| Formula | Space group | System | Theory | Result | measured |
|---|---|---|---|---|---|
| NiCuSn | I4mm | on the lattice of NiCuAl | DFT-PBEsol | average nearest-neighbor distance 2.428 Å; ⟨d_NN⟩ (Sn site, 14-fold coordination) 2.658 Å | - |
| zinc-blende BP | F-43m | at 5 GPa | DFT-PBE | compression modulus 180 GPa | BP (F-43m) at ambient pressure: bulk modulus 172 GPa |